SrBi3 (Pm-3m): theory against experiment

### Band gap
| source | value | notes |
|---|---|---|
| DFT (r2SCAN) | 0.00 eV | calculated |
| optB88-vdW | 0.00 eV | calculated |
| LDA (VWN) | 0.00 eV | calculated |
| revPBE+D3(BJ) | 0.00 eV | calculated |
| rSCAN | 0.00 eV | calculated |
| PW91 | 0.00 eV | calculated |
| DFT (PBEsol) | 0.00 eV | calculated |
| vdW-DF-cx | 0.00 eV | calculated |
| DFT (PBE) | 0.00 eV | calculated |
| r2SCAN+rVV10 | 0.00 eV | calculated |
| DFT (LDA) | 0.00 eV | calculated |
| r2SCAN+D3(BJ) | 0.00 eV | calculated |
| lab | 0 eV | a metal, no gap |

### Superconducting temperature
| source | value | notes |
|---|---|---|
| PBEsol + SOC, by Allen and Dynes formula | 4.1 K | calculated |
| r2SCAN, by McMillan's formula | 4.6 K | calculated |
| PBEsol + SOC, by McMillan's formula | 3.9 K | calculated |
| anisotropic Eliashberg theory in r2SCAN | 4.9 K | calculated |
| isotropic Eliashberg theory in r2SCAN | 4.8 K | calculated |
| PBEsol + SOC | 3.9 K | calculated |
| r2SCAN, by Allen and Dynes formula | 5.1 K | calculated |
| DFT (r2SCAN) | 4.8 K | calculated |
| Eliashberg theory (on r2SCAN's linear response, with PBEsol's spin-orbit correction), by isotropic Eliashberg theory | 6.5 K | calculated |
| lab | 5.62 K | L1_2 |
| lab | 5.5 K | - |

### Lattice constant a
| source | value | notes |
|---|---|---|
| DFT (PBEsol) | 4.987 Å | calculated |
| lab | 5.042 Å | L1_2 |